Computed values

## L10 ZrHg
DFT (LDA) results
density: 12.17 g/cm³
states at Fermi level: 0.93 per eV per atom

## SrCo2P2 in I4/mmm, tetragonal
DFT-PBEsol results
volume: 15.9 Å³ per atom
observed: volume = 16.71 Å³/atom (diffraction)

## LaMgRhIn4 in P4/mmm, tetragonal
DFT-PBE results
volume: 24.5 Å³ per atom

## TlAlF4 in C2/c, monoclinic
hybrid DFT (HSE06) results
computed band gap: 5.60 eV

## AcSI in P4/nmm, tetragonal
hybrid DFT (HSE06) results
computed least direct gap: 3.54 eV

## AuAsTe2 in P3m1, trigonal
hybrid DFT (HSE06) results
volume: 27.8 Å³ per atom

## Ba2ThSnO6 in R-3, rhombohedral
DD-r2SCANH with spin-orbit coupling results
excess of the least direct gap over the band gap by DD-r2SCANH: 0.71 eV

## PbZrTe in P4/nmm, tetragonal
DFT (r2SCAN) results
volume: 25.9 Å³ per atom

## MgRh2 in Fd-3m
DFT (r2SCAN) results
energy of formation: -0.25 eV per atom

## Tl2CaO2 in R-3m, rhombohedral
DFT (r2SCAN) results
hole mass in the heaviest direction: 1.12 mₑ
density-of-states mass of the holes: 4.19 mₑ
holes' distance to the next band at their edge: 1.12 eV
holes' least distance to the next band, among the states near their edge: 0.72 eV

## CeHf2O6 in Pca21
hybrid DFT (HSE06) results
computed band gap: 3.46 eV

## SrNdON in P4/mmm, tetragonal, temperature: 600, doping: 20
r2SCAN's bands with HSE06's correction to the gap (without spin-orbit coupling) results
remark: 4f levels left out
computed band gap of the bands used, negative for an overlap: 1.08 eV

## Ce3O2N2Te in P-4m2, tetragonal
DFT (r2SCAN) results
energy of formation: -2.48 eV per atom

## Zr3Te in I-4, tetragonal
DFT (r2SCAN) results
density: 7.25 g/cm³
energy above competing phases: -20 meV/atom
cohesive energy: 5.41 eV/atom
states at Fermi level: 0.70 per eV per atom

## Ba2PCl in R-3m, rhombohedral
r2SCAN+rVV10 results
density: 4.07 g/cm³
energy above competing phases: -36 meV/atom
cohesive energy: 4.32 eV/atom
observed: density = 4.01 g/cm³ (anti-α-NaFeO2 type)

## SrZrO3 in P4mm, tetragonal
DFT (r2SCAN) results
volume: 14.3 Å³ per atom
observed: SrZrO3 (Pnma): volume = 13.79 Å³/atom (diffraction)

## Li2Tl2SiSe4 in Ibam, orthorhombic
r2SCAN+rVV10 results
energy of formation: -0.85 eV per atom

## V2O5 in P212121, orthorhombic
DFT (r2SCAN) results
electronic permittivity: 5.10
lowest optical vibration: 46 cm⁻¹
highest vibration at Γ, with the longitudinal shift: 1058 cm⁻¹
largest principal refractive index: 2.27
largest principal Born charge of V: 7.68 e
observed: V2O5 (Pmmn): electronic permittivity = 4

## TlPb2Ta3O10 in Pmm2, orthorhombic
DFT (r2SCAN) results
density-of-states mass of the electrons: 1.69 mₑ
electron mass in the lightest direction: 0.40 mₑ
electrons' distance to the next band at their edge: 0.00 eV
density-of-states mass of the holes: 0.85 mₑ
hole mass in the lightest direction: 0.59 mₑ
hole mass in the heaviest direction: 1.89 mₑ

## Cu3Au-type La3In
DFT-PBE results
energy of formation: -0.30 eV per atom

## La4OsI4 in C2/c, monoclinic, temperature: 300
Boltzmann equation in PET-MAD, on a structure that the potential relaxed and DFT didn't results
mean lattice thermal conductivity at 300 K by the Boltzmann equation in a learned potential: 0.30 W/(m K)
lattice thermal conductivity in its best direction at 300 K by the Boltzmann equation in a learned potential: 0.43 W/(m K)
lattice thermal conductivity in its worst direction at 300 K by the Boltzmann equation in a learned potential: 0.23 W/(m K)
ratio of the best direction's lattice thermal conductivity to the worst's at 300 K by the Boltzmann equation in a learned potential: 1.85
mean lattice thermal conductivity with one isotope of each element at 300 K by the Boltzmann equation in a learned potential: 0.30 W/(m K)
mean width of the phonons, as a share of their frequency, at 300 K by the Boltzmann equation in a learned potential: 6.4 %

## ScCuSi in P-62m, hexagonal
DFT (r2SCAN) results
resistivity at 300 K: 29.2 μΩ cm

## Cu3Au-type MnPt3
DFT (r2SCAN) results
energy of formation: -0.52 eV per atom

## Hg3Ge in R-3m, rhombohedral, wavelength: 633, thickness: 10
DFT-PBE results
chroma C*: 1
share of sunlight that a flat surface absorbs: 50 %
transmittance of daylight through a film 10 nm thick: 64 %
width of the hyperbolic range of photon energy: 1.58 eV
contrast of the reflectance between polarisations at 633 nm: 69 points